DFT results

Compound, Space group, Case, Method, Remark, Result, lab value
KFeI₄ (potassium iron iodide), "P4̄, No. 81", -, DFT-LDA, -, orientationally averaged effective hole mass (harmonic average) 1.483 m_0; maximum local spin moment 3.377 μB, -
Ti₈CN, "Fm3̄m, No. 225", -, LAK, -, density of states within about 0.4 eV of the Fermi energy 1.184 states/eV per atom; excess enthalpy over a mechanical mixture of Pm3̄m Ti₄N and Pm3̄m Ti₄C -4.566 meV per atom, -
SrCd₃S₄ (strontium cadmium sulfide), "P4/mmm, No. 123", -, r2SCAN meta-GGA, -, computed band-gap energy 0.58 eV, -
YScSbAsO8, I-4m2, -, HSE06 hybrid DFT, -, ΔHf -2.33 eV per atom, -
SrRhO6I, P312, -, BLYP, -, average volume per atom 15.7 A^3/atom, -
Ni5Al3, Cmmm, -1% biaxial strain in the (100) plane, r2SCAN meta-GGA, -, average volume per atom 11.3 A^3/atom, -
In₄Bi₃SbS₄, "P1, No. 1", -, evGW0@r2SCAN, -, computed band-gap energy 1.49 eV, -
La-Ir-Ga compound LaIrGa₅, "P4/mmm, No. 123", -, vdW-DF2, -, lowest ω_opt(Γ) (< 0 if imaginary) 56.97 cm⁻¹, -
CoRuF6, R-3, at 3 GPa, SCAN+rVV10, -, magnetic moment 0.62 Bohr magnetons per atom, -
La₂SeO₅, "Aem2, No. 39", under 2 GPa, r2SCAN meta-GGA, without LO-TO splitting, maximum zone-center phonon frequency (no LO-TO splitting) 825 cm⁻¹, -
Mg-Ti-Pd compound Mg₃TiPd₄, "P4/mmm, No. 123", -, BLYP, doubtful: it includes the strain energy of another functional's geometry, ΔHf -0.73 eV per atom, -
Zr-Pt-Zn compound ZrPtZn, "P6̄2m, No. 189", -, HSEsol, -, computed band-gap energy 0.00 eV, -
KH2I, P21/m, -, r2SCAN+D3(BJ), -, average electron effective mass 0.48 m_0, -
KCo₂P₂ (potassium cobalt phosphide), "I4/mmm, No. 139", -, r2SCAN meta-GGA, without LO-TO splitting, maximum zone-center phonon frequency (no LO-TO splitting) 400 cm⁻¹, -
Li2MgZnAs2, P-4m2, -, DFT (PBEsol), doubtful, εs 15.7, -
cubic spinel Zn2GeO4, Fd-3m, -, WC, -, average volume per atom 10.4 A^3/atom, Zn2GeO4 (R-3): volume = 13.41 Å³/atom (diffraction)
CaPbMo2O8, I-4, -, DFT (PBEsol), -, average volume per atom 13.8 A^3/atom, -
Ca-Ru-Ga compound CaRu₂Ga₃, "P6/mmm, No. 191", -, MS2, -, ΔHf -0.34 eV per atom, -
Ta₃TiV₂N₆ (tantalum titanium vanadium nitride), "P6̄, No. 174", -, r2SCAN meta-GGA, -, density 10.29 g cm⁻³; average nearest-neighbor distance 2.039 Å; a 5.082 Å; unit-cell edge length c 5.602 Å; avg. NN distance at the Ti site (6 neighbors) 2.113 Å, -
Ca4SeTe3, R3m, -, DFT (PBEsol), -, c33 39.23 GPa; c44 1.75 GPa; Hill-averaged Poisson ratio 0.450; polycrystalline P-wave velocity 3.171 km s⁻¹; polycrystalline transverse sound velocity 0.956 km s⁻¹; ΘD (elastic) 94.33 K, -
Y3Ru2Cu, P4/mmm, -, r2SCAN meta-GGA, -, electrical resistivity at 300 K 13.0 μΩ·cm, -
Zn₃Te₂O, "Cmc2₁, No. 36", -, DFT (PBEsol), -, average electron effective mass 0.10 m_0, -
Sb2ScAlO6, R3m, +2.25% shear strain between [1-100] and [0001], HSE06+BSE, -, n_BSE(589 nm) 2.344, -
Ba2ZrNbO6, Fm-3m, -, r2SCAN meta-GGA, -, a 8.303 Å; density 6.438 g cm⁻³; average nearest-neighbor distance 2.224 Å; min. Zr–1NN distance 2.116 Å; maximum distance from Zr to its first-shell neighbors 2.116 Å, -